DFT results

Compound & Symmetry & System & Method & Result & experimental value \\
\hline
CuAl2-type CrSb$_{2}$ & No. 140 & AFM, alternating (001) planes & DFT (PBE) & atomic volume 21.6 Å3/atom & CrSb2 (Pnnm): volume = 22.59 Å³/atom (diffraction) \\
Mg$_{4}$MnO$_{5}$ & No. 156 & - & PBE+U & highest spin moment of any atom 4.570 μ_B & - \\
4H-SnS$_{2}$ & - & - & DFT (LDA) & atomic volume 21.7 Å3/atom & - \\
Sr$_{2}$TiGeO$_{6}$ & No. 225 & cell parameters taken from Sr$_{2}$HfGeO$_{6}$ & DFT (PBE) & calculated E$_{g}$^dir 2.259 eV & - \\